{"compound": "Ni15ZnSi24", "space_group": "P3m1", "method": "r2SCAN", "volume [Å³/atom]": 13.0}
{"compound": "NaPd3B", "space_group": "P6/mmm", "system": "(10-11) surface", "method": "r2SCAN", "work function [eV]": 3.71}
{"compound": "BaMn2O3", "space_group": "Immm", "system": "(011) surface", "method": "r2SCAN", "remark": "may be polar", "surface energy [J/m2]": 1.39}
{"compound": "rhombohedral Bi2SnSe4(0001)", "space_group": "R-3m", "method": "r²SCAN+rVV10", "semilocal electron affinity [eV]": 5.04, "semilocal ionisation energy [eV]": 5.45}
{"compound": "Ni3O(OH)4", "space_group": "P-3m1", "method": "r²SCAN+U+rVV10", "shear modulus [GPa]": 47, "Young's modulus [GPa]": 118}
{"compound": "grossular (Ca3Al2Si3O12)", "method": "r2SCAN", "depth of the self-trapped hole's level [eV]": 2.03, "hole self-trapping energy [eV]": 0.77}
{"compound": "O3-NaTiO2", "space_group": "R-3m", "method": "r2SCAN", "bulk modulus [GPa]": 133}
{"compound": "triclinic Rh2Pd13", "space_group": "P-1", "method": "PBEsol", "shear modulus [GPa]": 65, "Young's modulus [GPa]": 178}
{"compound": "Sr2Cu2HfS5", "space_group": "C2/m", "system": "(10-1) surface", "method": "r2SCAN", "ionization potential [eV]": 4.75}
{"compound": "SrSnGeO5", "space_group": "P-1", "method": "r²SCAN+rVV10", "density [g/cm³]": 5.59, "energy above competing phases [meV/atom]": -24, "cohesive energy [eV/atom]": 5.33}
{"compound": "tetragonal Y5InSe4", "space_group": "I4/m", "method": "r²SCAN+rVV10", "remark": "90% if the elements aren't told apart", "share of the equilibrium shape on its main form of face [%]": 57}
{"compound": "monoclinic Tl2Zn3F8", "space_group": "C2/m", "method": "r²SCAN+U, scaled to measurement", "energy of Mn²⁺'s emission from r2SCAN+U [eV]": 1.99}
{"compound": "rhombohedral Zr2FeCo3", "space_group": "R-3m", "method": "r2SCAN", "largest atomic moment [μB]": 2.63, "magnetisation [T]": 0.71, "size of the spin polarisation at Fermi level [%]": 7, "lead of parallel spins over the best other order [meV per magnetic atom]": 21}
{"compound": "Nb4AlSb2", "space_group": "I4/mcm", "method": "r2SCAN", "theoretical band gap [eV]": 0.00}
{"compound": "brookite titania", "system": "manganese-for-titanium substitution (Mn(Ti))", "method": "the study of a defect (r²SCAN, against HSE06's band edges)", "defect's formation energy in mid-gap, under the growth that favours it [eV]": 0.17, "defect's formation energy in mid-gap on its cheapest site, under the growth that favours it [eV]": 0.17}
{"compound": "Li2Si", "space_group": "R-3m", "system": "(10-11) surface", "method": "r²SCAN+rVV10", "surface energy [J/m2]": 0.57}
{"compound": "orthorhombic CdZn2Se3", "space_group": "Imm2", "method": "r²SCAN+rVV10", "bulk modulus [GPa]": 63}
{"compound": "monoclinic LuRuO4", "space_group": "P21/c", "method": "r2SCAN", "magnetic moment [μB/atom]": 0.00}
{"compound": "monoclinic Rh2SnAs", "space_group": "P21/c", "method": "r2SCAN", "formation energy [eV/atom]": -0.58}
{"compound": "Zr2N2S", "space_group": "P63/mmc", "method": "r2SCAN", "volume [Å³/atom]": 14.6, "observed": "volume 14.47 Å³/atom (diffraction)"}
{"compound": "hexagonal Ho2In(11-20)", "space_group": "P63/mmc", "method": "r2SCAN", "remark": "on (11−20), with the saddle 0.14 eV below the gas", "barrier to splitting gaseous H2 in r2SCAN [eV]": 0}
{"compound": "CsCl-type uranium antimonide(110)", "method": "r2SCAN", "work function [eV]": 3.93}
{"compound": "cubic Th2Ir6B", "space_group": "Fm-3m", "method": "r2SCAN", "volume [Å³/atom]": 16.5}
{"compound": "hexagonal HfRhGe", "space_group": "P-62m", "method": "r2SCAN", "volume [Å³/atom]": 16.3}
{"compound": "rhombohedral HfNbC2", "space_group": "R-3m", "system": "neutral carbon vacancy (V(C)), C-rich", "method": "r2SCAN", "formation energy [eV]": 0.84}
{"compound": "orthorhombic SrGd2O4", "space_group": "Pnma", "method": "r²SCAN, at 300 K with vibrations", "volume at 300 K with vibrations by r2SCAN [Å³ per atom]": 15.33, "observed": "volume 15.12 Å³/atom (diffraction)"}
{"compound": "orthorhombic CaMg2Rh", "space_group": "Pnma", "method": "r2SCAN", "density [g/cm³]": 3.65, "energy above competing phases [meV/atom]": -31, "cohesive energy [eV/atom]": 3.12, "states at Fermi level [per eV per atom]": 0.45}
{"compound": "orthorhombic K2MnP2(010)", "space_group": "Ibam", "method": "RPBE", "adsorption energy of whole N2 in RPBE [eV]": -0.06}
{"compound": "monoclinic bismuth triselenide(001)", "space_group": "C2/m", "method": "r²SCAN+rVV10", "surface energy [J/m2]": 0.15}
{"compound": "tetragonal LiCuIn2Se4(101)", "space_group": "I-4", "method": "r2SCAN", "surface energy [J/m2]": 0.43}
{"compound": "rhombohedral Bi2AsTe(10-17)", "space_group": "R-3m", "method": "r²SCAN+rVV10", "work function [eV]": 4.11}
{"compound": "CuPdS2", "space_group": "P42/mmc", "method": "r2SCAN", "density [g/cm³]": 5.37, "energy above competing phases [meV/atom]": 30, "cohesive energy [eV/atom]": 3.82, "states at Fermi level [per eV per atom]": 0.53}